Simulation summary

Q: What does DFT (r2SCAN) give for Pt3Fe2Mn [P2/m] (remark: not the ground state)?
A: The theoretical band gap is 0.00 eV.

Q: What does PET-OMAD-S (machine-learned potential) give for HfBe5 [P6/mmm] (remark: without LO-TO splitting)?
A: The top optical phonon is 713 cm⁻¹.

Q: What does hybrid DFT (HSE06) give for ScHfB4 [P6/mmm]?
A: The energy of formation is -1.01 eV per atom.

Task: estimate the r2SCAN-L result for Zn4MgSe3Te2 [Cm] (remark: doubtful: it includes the strain energy of another functional's geometry).
Answer: energy of formation -0.79 eV per atom

When unstrained Sb2Se3 (orthorhombic Pbnm, Pnma) is measured, the highest zone-centre phonon is 213.3 cm⁻¹ (single crystal, Raman spectroscopy).
Q: What does HSE06+D3 give for orthorhombic Sb2Se3 (+2% [001] uniaxial strain) (remark: without LO-TO splitting)?
A: The top optical phonon is 242 cm⁻¹.

Q: What does DFT (r2SCAN) give for Zn3HgS3Se [P3m1] (remark: doubtful: two programs disagree under PBEsol; without LO-TO splitting)?
A: The top optical phonon is 335 cm⁻¹.

Experiment gives unstrained TiO2 (anatase, I41/amd) a smallest direct gap of 3.5 eV.
Task: estimate the TPSSh result for TiO2 [C2/m] (on the lattice of HfO2).
Answer: theoretical smallest direct gap 3.032 eV

Task: estimate the DFT (PBEsol) result for Al4NP2As [Pmm2] (+0.5% [001] uniaxial strain) (remark: doubtful).
Answer: mean electronic relative permittivity 9.232 and long-wavelength refractive index (mean over directions) 3.038

Q: What does hybrid DFT (HSE06) give for PdLiCsF6 [P312] (remark: without LO-TO splitting)?
A: The top optical phonon is 615 cm⁻¹.

Task: estimate the HISS result for ordered Cd0.75Hg0.25S [Amm2].
Answer: theoretical band gap 2.01 eV

Task: estimate the HSE06+D3(BJ) result for C2ZnN2S2 [P2_1/c].
Answer: lowest optical phonon at the zone centre (negative if imaginary) 26.37 cm⁻¹

Task: estimate the DFT (r2SCAN) result for ordered Ba0.5Sr0.5O2 [Cmmm] (+1% equibiaxial strain in (100), other strain components zero) (remark: without LO-TO splitting).
Answer: top optical phonon 918 cm⁻¹

Task: estimate the GW (G0W0 from r2SCAN) result for CdSiN2 [I-42d].
Answer: theoretical smallest direct gap 3.755 eV

Q: What does PET-OMat-S (machine-learned potential) give for NaAsTe2 [R-3m]?
A: The volume is 29.3 Å³ per atom.

Q: What does DFT (r2SCAN) give for PbB2Se2S2 [C2]?
A: The energy of formation is -0.44 eV per atom.

Q: What does DFT (r2SCAN) give for Cr3VB2 [Fmm2]?
A: The energy of formation is -0.32 eV per atom.

Q: What does r2SCAN+D4 give for AlB2P2Sb [P3m1] (remark: doubtful: it includes the strain energy of another functional's geometry)?
A: The energy of formation is -0.07 eV per atom.

Q: What does hybrid DFT (HSE06) give for Zn4S3Te [I-42m]?
A: The theoretical band gap is 2.70 eV.

As measured, Sn (Fd-3m) has a band gap of 0.0 eV (α (gray tin), zero-gap).
Task: estimate the WC result for α-Sn [Fd-3m].
Answer: theoretical band gap 0.00 eV

Task: estimate the DFT (r2SCAN) result for GaIn2Al2N5 [R-3m] (remark: doubtful).
Answer: hole mass (harmonic mean over directions) 0.700 m_e

Task: estimate the DFT (PBEsol) result for Al6P5As [Pmm2].
Answer: longitudinal speed of sound in a polycrystal 7.438 km/s, transverse speed of sound in a polycrystal 4.144 km/s and elastic Debye temperature 499.2 K

Q: What does DFT (r2SCAN) give for Sn3Co2Mn [Cmmm] (+2% equibiaxial strain in (100), other strain components zero)?
A: The density of states within about 0.2 eV of the Fermi level is 0.554 states/eV per atom, the spin polarisation near the Fermi level is -8.57 % and the largest spin moment on one atom is 3.638 μB.

Q: What does DFT (r2SCAN) give for ordered AlP0.25As0.75 [Pm]?
A: The energy of formation is -0.65 eV per atom.

Task: estimate the DFT (r2SCAN) result for NiMoTa2 [P4/mmm].
Answer: density 13.83 g/cm³, mean distance to the nearest neighbour 2.715 Å, lattice constant a 3.209 Å, lattice constant c 6.021 Å and mean distance from the Ni site to its 8 nearest neighbours 2.707 Å

Task: estimate the hybrid DFT (HSE06) result for Ga2BAs2Sb [Imm2].
Answer: theoretical smallest direct gap 1.792 eV

Q: What does DFT (PBEsol) give for Ge4SnSSe4 [R3m] (+0.75% [1-100] uniaxial strain)?
A: The energy relative to the unstrained cell is 0.292 meV/atom and the uniaxial stress, positive in tension is 0.553 GPa.

Task: estimate the r2SCAN+D3(BJ)-ATM result for Mg2HgO3 [R-3m].
Answer: volume 11.7 Å³ per atom

Q: What does DFT (r2SCAN) give for HfCo2Si2 [I4/mmm] ([100], [001] shear strain component = +3.6%)?
A: The lowest optical phonon at the zone centre (negative if imaginary) is 131.3 cm⁻¹.

Q: What does DFT (r2SCAN) give for Ag2CuCoCa4N2 [I4/mmm] (remark: doubtful: two programs disagree under PBEsol)?
A: The lattice constant c is 7.337 Å.

Task: estimate the DFT (LDA) result for CS2 [R-3c] (under 2 GPa pressure).
Answer: lowest optical phonon at the zone centre (negative if imaginary) 19.23 cm⁻¹

Task: estimate the DFT (PBEsol) result for Pt5La [P6/mmm] (remark: doubtful).
Answer: density of states within about 0.2 eV of the Fermi level 0.635 states/eV per atom

Task: estimate the DFT (PBEsol) result for V2CdO6 [C2/m] (lattice fixed to that of ZnV2O6) (remark: doubtful).
Answer: static permittivity 14.3